First-principles data

Ni$_4$TiSnO$_8$ (F-43m)
functional: PBEsol
remark: not the ground state
largest spin moment on one atom: 1.508 μB

Sb$_2$Sr$_2$ZnFe$_2$O$_8$ (I4/mmm)
functional: optB88-vdW
largest spin moment on one atom: 2.475 μB

VCuI2F (C2/m), at 6 GPa
functional: rev-vdW-DF2+U
remark: doubtful: differences from other cells or methods may come from unequal k-meshes, smearings or other settings
largest spin moment on one atom: 2.622 μB

CaLa$_2$FeO$_6$ (R-3), uniaxial strain ε = +0.5% along [0001]
functional: PBEsol
largest spin moment on one atom: 1.731 μB
energy relative to the unstrained cell: 0.156 meV/atom
uniaxial stress, positive in tension: 0.875 GPa

CeAgCuGe2 (I-4m2), +1% biaxial strain in the (001) plane
functional: PBEsol
largest spin moment on one atom: 0.721 μB

FePb$_2$TaO$_6$ (C2/m)
functional: PBEsol
largest spin moment on one atom: 3.989 μB
experimental value: FePb2TaO6 (alloy, R3m): ordered moment 3.08 μB (for Fe, 10 K, neutron powder diffraction)

manganese(II) chloride (C2/m)
functional: LDA+U
largest spin moment on one atom: 4.557 μB

Na$_2$MnNb$_2$O$_7$ (Cmcm)
functional: PBE+U
largest spin moment on one atom: 4.630 μB

MgFe$_3$O$_2$F$_6$ (P2$_1$/c)
functional: r2SCAN
largest spin moment on one atom: 4.020 μB

CdMnTe$_2$ (Cm)
functional: PBEsol
largest spin moment on one atom: 4.117 μB

GdAu$_4$Ge$_2$ (P4$_2$/mmc)
functional: PBE+U
largest spin moment on one atom: 6.910 μB

copper chromium disulfide (R3m), ε$_{biax}$ = -2% in the (0001) plane
functional: PBEsol
largest spin moment on one atom: 2.780 μB
energy relative to the unstrained cell: 6.802 meV/atom
mean in-plane stress, positive in tension: -3.304 GPa
experimental value: unstrained CuCrS2 (R3m): ordered moment 2.37 μB (for Cr, by neutron diffraction)

clinopyroxene CaFeSi$_2$O$_6$
functional: PBEsol
largest spin moment on one atom: 3.396 μB

CdCl2-type cobalt chloride, uniaxial strain ε = -1.6% along [11-20]
functional: r2SCAN+rVV10
largest spin moment on one atom: 2.613 μB
experimental value: unstrained CoCl2 (rhombohedral, R-3m): ordered moment 3.1 μB (for Co, neutron diffraction)

CrVSe$_4$ (Imma), at 0.5 gigapascals
functional: HSE06
largest spin moment on one atom: 2.932 μB

Fe$_5$Ag$_5$C$_2$ (F-43m)
functional: PBE
largest spin moment on one atom: 2.630 μB

Sr$_2$La$_2$V$_4$O$_{11}$ (P1)
functional: PBE+U
largest spin moment on one atom: 1.820 μB

KLi$_4$VO$_5$ (P-1)
functional: PBE+U
largest spin moment on one atom: 0.000 μB

chromium thiophosphate, freestanding sheet, +0.5% equibiaxial in-plane strain
functional: PBEsol
largest spin moment on one atom: 2.613 μB
energy relative to the unstrained cell: 0.191 meV/atom
mean in-plane stress, positive in tension: 0.355 N/m

manganese metagermanate (R3c), biaxially strained by -3.6% in the (0001) plane, cell otherwise fixed
functional: RPBE
largest spin moment on one atom: 4.390 μB
experimental value: unstrained MnGeO3 (orthopyroxene (enstatite type), Pbca): ordered moment 4.04 μB (for Mn, 4.2 K, second Mn sublattice, neutron diffraction)

AuVO$_2$ (Ama2)
functional: r2SCAN
largest spin moment on one atom: 1.840 μB

murdochite-type Ni6MnO8 (Fm-3m)
functional: r2SCAN
remark: not the ground state
largest spin moment on one atom: 2.534 μB

copper(II) bromide, freestanding sheet
functional: HSE06
largest spin moment on one atom: 0.558 μB

FeVBO$_4$ (Pnma)
functional: r2SCAN
largest spin moment on one atom: 3.790 μB

CrFe$_3$O$_6$ (R3)
functional: PBEsol
largest spin moment on one atom: 3.626 μB

VPt2Si2Ge (Fmmm)
functional: PBE
largest spin moment on one atom: 2.160 μB

MnSiN2 (Cm)
functional: PBE
largest spin moment on one atom: 1.774 μB

CrAsO4 (Cmcm)
functional: HSEsol
remark: not the ground state
largest spin moment on one atom: 2.890 μB

LiCrW2O8 (C2/c)
functional: r2SCAN
largest spin moment on one atom: 2.840 μB

W$_2$CrReO$_{12}$ (Imm2)
functional: PBEsol
largest spin moment on one atom: 0.355 μB

ScV$_3$FeO$_8$ (Cmc2$_1$)
functional: r2SCAN
largest spin moment on one atom: 3.940 μB

H$_2$NiO$_2$ (P-3m1), ε$_{biax}$ = +1.5% in the (0001) plane
functional: vdW-DF-C09
largest spin moment on one atom: 1.583 μB
energy relative to the unstrained cell: 2.505 meV/atom
mean in-plane stress, positive in tension: 3.568 GPa
experimental value: unstrained H2NiO2 (beta, brucite type, P-3m1): ordered moment 2 μB (powder, for Ni, neutron diffraction)